DFT results

Calculations on BaAg2SnS4 [I222] with HSE yield a cell volume per atom of 25.8 Å3/atom. As measured, it has a volume of 24.78 Å³/atom (diffraction).
Calculations on tetragonal Ru2Ge3 [P-4c2] with r²SCAN yield a cell volume per atom of 15.4 Å3/atom. Measurements on Ru2Ge3 (P-4c2) find a volume of 14.76 Å³/atom (diffraction).
Calculations on cubic cerium hexaboride [Pm-3m] with vdW-DF2 yield a cell volume per atom of 10.3 Å3/atom. When it is measured, the volume is 10.16 Å³/atom (338 K, diffraction).
Calculations on orthorhombic Li2Mo2O5(SeO3)2 [Pmn21] with revPBE yield a cell volume per atom of 14.6 Å3/atom.
Calculations on chalcopyrite silver indium telluride with GGA-PBE yield a cell volume per atom of 35.0 Å3/atom. Experimentally, it has a volume of 33.02 Å³/atom (diffraction).
With rVV10, we obtain for Tl2Cd2(SO4)3 [P213] a cell volume per atom of 14.8 Å3/atom. In the lab, it shows a volume of 14.69 Å³/atom (diffraction).
With r2SCANh, we obtain for tetragonal cerium tetraboride [P4/mbm] a cell volume per atom of 10.8 Å3/atom. Measurements on it find a volume of 10.64 Å³/atom (diffraction).
Calculations on YAlO3 [Pnma] with revTPSS yield a cell volume per atom of 10.2 Å3/atom. Measurements on YAlO3 (P63/mmc) find a volume of 12.34 Å³/atom (diffraction).
Calculations on beta-LiAl [Fd-3m] with rev-vdW-DF2 yield a cell volume per atom of 15.9 Å3/atom.
Calculations on orthorhombic iridium diselenide [Pnma] with revPBE+D3 yield a cell volume per atom of 19.2 Å3/atom. As measured, it has a volume of 19.35 Å³/atom (diffraction).
With BLYP, we obtain for cubic GeTe [Fm-3m] a cell volume per atom of 29.8 Å3/atom. Measurements on it find a volume of 27.27 Å³/atom (diffraction).
Calculations on chalcopyrite CdSiAs2 [I-42d] with SCAN yield a cell volume per atom of 23.7 Å3/atom.